Simulation summary

We ran MS1 on HBr phase III (at a pressure of 0.5 GPa) and found that its calculated minimum vertical band gap is 5.604 eV. When Al1 Ba1 Si1 Sr1 Zn2 (P3m1, #156) is calculated with r²SCAN, the average volume per atom is 27 Å3/atom. We ran r²SCAN on S1 Sc2 Sn1 (R-3m, #166) and found that its mass density is 4.787 g/cc, its mean distance to the closest neighbouring atom is 2.679 Å, its lattice constant a is 3.627 Å, its c-axis lattice parameter is 21.98 Å and its ⟨d_NN⟩ (Sn site, 6-fold coordination) is 3.026 Å. When Fe1 Si2 (I4/mcm, #140) is calculated with PET-OMat-S (machine-learned potential) (remark: not the ground state), the average volume per atom is 12 Å3/atom. As measured, Fe1 Si2 (P4/mmm) has a volume of 12.47 Å³/atom (diffraction). We ran PBEsol+D3(BJ) on Ga1 H4 Na1 (F-43m, #216) and found that its static k value is 11. When Ga5Al2NAs6 (R3m) is calculated with PBEsol, the lowest zone-centre optic mode frequency (negative when imaginary) is 32.50 1/cm. We ran rVV10 on GaCl2I (P-1) and found that its lowest zone-centre optic mode frequency (negative when imaginary) is 35.65 1/cm. We ran PBEsol on Au5 Y1 (F-43m, #216) and found that its density of electronic states g(E) within roughly 0.2 eV on either side of the Fermi level is 0.515 states/eV per atom, its G_VRH is 37.12 GPa, its Young's modulus (Voigt–Reuss–Hill average) is 102.6 GPa, its elastic constant C11 is 186.6 GPa, its elastic constant C12 is 124.4 GPa and its elastic constant C44 is 41.77 GPa. We ran LDA on NbAl (Fd-3m) (on the lattice of WAl) and found that its density of electronic states g(E) within roughly 0.2 eV on either side of the Fermi level is 0.813 states/eV per atom and its ⟨v_F⟩ is 3.987 10⁵ m/s. When Hf1 O1 Sc2 W1 (P4/mmm, #123) is calculated with LAK, the calculated bandgap is 0.0 eV. We ran r²SCAN on B2 Mn2 Rh1 (Cmmm, #65) and found that its maximum first-shell Rh–neighbour separation r_max is 2.253 Å. We ran SOGGA11 on VNi2Si2 (P4/mbm) and found that its formation energy is -0.3 eV/atom. When Al1 Co2 Si2 (P-3m1, #164) (biaxial ε_∥ = +0.75%, (10-10) plane) is calculated with HSE06, the lowest zone-centre optic mode frequency (negative when imaginary) is 226.5 1/cm. When Y3Zn (P4/mmm) is calculated with LDA, the formation energy is -0.2 eV/atom. When C1 Ge1 (R-3m, #166) (biaxial ε_∥ = -1%, (0001) plane) is calculated with SCAN+rVV10, the average volume per atom is 12 Å3/atom. We ran PBEsol on Br6 P1 Rb1 (C2/m, #12) (biaxial ε_∥ = -1.5%, (001) plane) and found that its calculated minimum vertical band gap is 0.369 eV. When Bi2O2Se (I4/mmm) is calculated with r²SCAN, the average volume per atom is 19 Å3/atom. Experimentally, Bi2O2Se (I4/mmm) has a volume of 18.49 Å³/atom (diffraction). When Ag2 Cu1 Sn1 (I4/mmm, #139) is calculated with LDA, the average volume per atom is 16 Å3/atom. We ran BEEF-vdW on Nb1 S8 W3 (R-3m, #166) and found that its average volume per atom is 20 Å3/atom. When Pd1 Zn1 Zr4 (P4/mmm, #123) is calculated with r²SCAN, the formation energy is -0.4 eV/atom. We ran r²SCAN on LaVO4 (I41/a) and found that its highest Γ-point phonon frequency of the simulation cell is 850.7 1/cm. When Ag1 Ga3 P2 Se2 (P-4m2, #115) is calculated with PET-OMAD-S (machine-learned potential), the bulk modulus is 67 GPa. When Al8 Au1 Pt3 (Pm-3m, #221) is calculated with LDA, the density of electronic states g(E) within roughly 0.4 eV on either side of the Fermi level is 0.364 states/eV per atom. We ran DD-r2SCANH on Bi1 Br1 S1 (P21/m, #11) (biaxial ε_∥ = -1.6%, (100) plane) and found that its calculated minimum vertical band gap is 3.027 eV. In experiments on Bi1 Br1 S1 (Pnma), the smallest direct gap is 2.25 eV (nanostructure, optical absorption).